DFT results

HSE06 hybrid DFT run on KNaC2 (potassium sodium carbide) (#62) finished: volume = 19.3 Å³/atom
PET-MAD-S 1.6 (machine-learned potential) run on SrGa2Al intermetallic (#62) finished: volume = 22.8 Å³/atom
SevenNet-l3i5 (machine-learned potential) run on CaMg3O8 (R-3) finished: volume = 10.6 Å³/atom
r2SCAN meta-GGA run on Zr4Rh4Sb3As (#215) finished: volume = 20.3 Å³/atom
HSE06 hybrid DFT run on ScLiSe2 (scandium lithium selenide) (#113) finished: volume = 21.0 Å³/atom
SevenNet-0+D3(BJ) (machine-learned potential) run on SbSeCl (#166) (remark: doubtful: it relaxed to a cell whose proportions differ from the given one's by over 8%) finished: volume = 27.7 Å³/atom
DFT (PBEsol) run on YNbN2 (Pnma) finished: volume = 12.3 Å³/atom
PET-OMat-S (machine-learned potential) run on Nb4N3 (niobium nitride) (#69) finished: volume = 12.2 Å³/atom
HSE06 hybrid DFT run on Fe3RuP4 (C2) finished: volume = 11.7 Å³/atom
r2SCAN meta-GGA run on YAu2Ga2 (I4/mmm) finished: volume = 19.7 Å³/atom
r2SCAN+SOC run on YZr2Ga intermetallic (#63) finished: volume = 23.7 Å³/atom
DFT (PBEsol) run on MnBeSe2 (manganese beryllium selenide) (#115) finished: volume = 20.5 Å³/atom
MACE-MPA-0 (machine-learned potential) run on monoclinic Cu2GeS3 (Cc) finished: volume = 18.7 Å³/atom
MACE-MPA-0 (machine-learned potential) run on Zr2Ta2Rh intermetallic (#139) finished: volume = 18.8 Å³/atom
DFT (PBEsol) run on Ba5Se4Te (Immm) finished: volume = 36.4 Å³/atom
r2SCAN+D3(BJ) run on Nb2CSe2 (#164) finished: volume = 17.2 Å³/atom
r2SCAN meta-GGA run on Sc4P2SbAsO16 (#71) finished: volume = 10.4 Å³/atom
HSE06 hybrid DFT run on LaAgSe2O8 (#164) finished: volume = 16.8 Å³/atom
DFT (PBEsol) run on LiInSi2O6 (#15) finished: volume = 11.3 Å³/atom; vs experimental value: volume = 11.19 Å³/atom (diffraction)
DFT (PBEsol) run on Mn2Pd3Ag5Au intermetallic (#8) finished: volume = 15.6 Å³/atom
DFT-LDA run on zinc-blende scandium(III) nitride finished: volume = 13.8 Å³/atom; vs experimental value: ScN (Fm-3m): volume = 10.94 Å³/atom (diffraction)
DFT-LDA run on BaGeAs (P-6m2) finished: volume = 27.1 Å³/atom
PET-OMat-S (machine-learned potential) run on La3GeS2 (#164) finished: volume = 27.4 Å³/atom
r2SCAN meta-GGA run on Zr3TaAl2C2 (zirconium tantalum aluminum carbide) (#8) finished: volume = 16.5 Å³/atom
r2SCAN+D3(BJ) run on CaMgV4O10 (calcium magnesium vanadium oxide) (#38) finished: volume = 13.3 Å³/atom
r2SCAN meta-GGA run on Ta6Nb (R-3) finished: volume = 18.1 Å³/atom
SevenNet-0 (machine-learned potential) run on V6Zn2N (P4/mmm) finished: volume = 12.6 Å³/atom
DFT (PBEsol) run on MoAlGe (molybdenum aluminum germanide) (#42) finished: volume = 14.9 Å³/atom
HSE06 hybrid DFT run on Pb2SrCaTe4 (lead strontium calcium telluride) (#10) finished: volume = 35.1 Å³/atom
r2SCAN meta-GGA run on Ge10SnSi3C2 (#8) finished: volume = 19.7 Å³/atom
DFT (PBEsol) run on ZrTaCoSi2 (zirconium tantalum cobalt silicide) (#119) finished: volume = 15.5 Å³/atom
r2SCAN meta-GGA run on HPbOI (#62) finished: volume = 22.1 Å³/atom; vs experimental value: volume = 21.56 Å³/atom (diffraction)